First-principles data

CuFe2InSe4 (space group I-42m, No. 121) was studied in r²SCAN, where its depth of the polar well equals 0.0 meV per atom and its barrier to reversing the polarisation equals 0.0 meV per atom.
Within r²SCAN, La6MoO12 (space group R-3, No. 148) is found to have a magnetic moment of 0.00 μB/atom.
o-zirconium ruthenium phosphide was studied in r²SCAN, where its density equals 8.10 g/cm³, its energy above competing phases equals -140 meV/atom, its cohesive energy equals 6.34 eV/atom and its states at Fermi level equals 0.60 per eV per atom.
Within r²SCAN, Sr3ZnNb2O9 (strontium zinc niobate) (space group P-3m1, No. 164) is found to have a volume of 12.9 Å³/atom.
CsSi4(SeH)3Se7 (space group R3, No. 146) was studied in DD-r²SCANH with spin-orbit coupling, where its calculated band gap equals 4.32 eV.
CsTlCl2 (space group Fm-3m) was studied in r²SCAN+rVV10, where its magnetic moment equals 0.00 μB/atom.
AcTeSe (space group P4bm, No. 100) was studied in r²SCAN+rVV10, where its density equals 7.76 g/cm³, its energy above competing phases equals -1 meV/atom, its cohesive energy equals 4.92 eV/atom and its states at Fermi level equals 0.12 per eV per atom.
Ba3Ti3O6(BO3)2 (space group P-62m, No. 189) was studied in r²SCAN with independent particles and HSE06's gap, where its electronic permittivity by independent particles equals 4.20, its Abbe number equals 23.8, its spread of the onset of absorption between polarisations equals 0.34 eV and its absorption coefficient at 589 nm equals 0.00 per μm.
ZrRhSi (space group Pnma, No. 62) was studied in r²SCAN, where its formation energy equals -1.16 eV/atom.
Ag3AsO4 (silver orthoarsenate) (space group P-43n, No. 218) was studied in a calculation of effective masses (r²SCAN on HSE06's structure, without spin-orbit coupling), where its hole mass in the lightest direction equals 1.90 mₑ, its hole mass in the heaviest direction equals 1.90 mₑ, its holes' distance to the next band at their edge equals 0.32 eV, its electrons' least distance to the next band, among the states near their edge equals 4.15 eV, its holes' least distance to the next band, among the states near their edge equals 0.21 eV and its mean mass of the heavier carrier in r2SCAN equals 1.90 mₑ.
Within r²SCAN, NbIr3 (space group Pm-3m) is found to have a magnetic moment of 0.00 μB/atom.
La4As3Te (space group Pm-3m, No. 221) was studied in r²SCAN, where its density equals 6.11 g/cm³, its energy above competing phases equals 48 meV/atom, its cohesive energy equals 5.16 eV/atom and its states at Fermi level equals 0.25 per eV per atom.
Within the Bethe-Salpeter equation (on r²SCAN's bands), Cs3H(SH)2 (space group C2, No. 5) is found to have a binding energy of the lowest singlet exciton by the Bethe-Salpeter equation of 0.964 eV, a height of the first bright exciton above the lowest singlet of 0.000 meV, a separation of the lowest singlet from the first that isn't dark of 0.000 meV, a total oscillator strength of the first bright exciton of 1.17 per nm³, a best-polarised oscillator strength of the first bright exciton of 3.5 per nm³ and a height of the lowest singlet exciton above the lowest triplet of 452.1 meV.
thortveitite (Sc2Si2O7) (space group C2/m) was studied in HSE06, where its calculated band gap equals 6.39 eV.
HfH (hafnium monohydride) (space group P42/mmc, No. 131) was studied in phonons alone in PBEsol, at 300 K, where its mean free path of electrons at 300 K equals 6.2 nm.
Within r²SCAN, BaCu2Ga (space group R-3m, No. 166) is found to have a phonon-limited resistivity at 300 K along the best direction of 15.56 μΩ cm, a ratio of the highest to the lowest resistivity by direction of 9.10, a phonon-limited resistivity at 77 K by Ziman's formula in r2SCAN of 4.77 μΩ cm, a rise of the phonon-limited resistivity with temperature at 300 K in r2SCAN of 0.34 % per K, a Drude lifetime of the electrons at 300 K in r2SCAN of 8.1 fs and a plasma energy in r2SCAN of 5.22 eV.
Within r²SCAN, Ba3O2Te (space group I4/mmm, No. 139) is found to have a formation energy of -2.55 eV/atom.
Within HSE06, AcSI (space group P4/nmm, No. 129) is found to have a calculated band gap of 3.54 eV.
Within r²SCAN+rVV10, Tl2CdSnTe4 (space group I-42m) is found to have an electron effective mass of 0.21 m_e.
In the lab, CaP2O6 (amorphous) shows a formation enthalpy of -587 kcal/mol (298 K, glassy). Within r²SCAN, CaP2O6 (space group P43212) (no spin) is found to have a formation energy of -2.69 eV/atom.
SrCdSbBr (space group P-3m1) was studied in r²SCAN, where its electronic permittivity by r2SCAN equals 6.98.
Experimentally, Ba2P2S6 (P21/c) has a band gap of 4.3 eV (powder, 295 K, UV-vis diffuse reflectance). Within HSE06, Ba2P2S6 (barium hexathiodiphosphate(IV)) (space group P21/c, No. 14) is found to have a calculated least direct gap of 4.30 eV.
InCl (space group P4/nmm) was studied in r²SCAN+rVV10, where its magnetic moment equals 0.00 μB/atom.
Si6B2As4O21 (space group P3, No. 143) was studied in DD-RSH-CAM with spin-orbit coupling, where its calculated excess of the least direct gap over the band gap by DD-RSH-CAM equals 0.08 eV.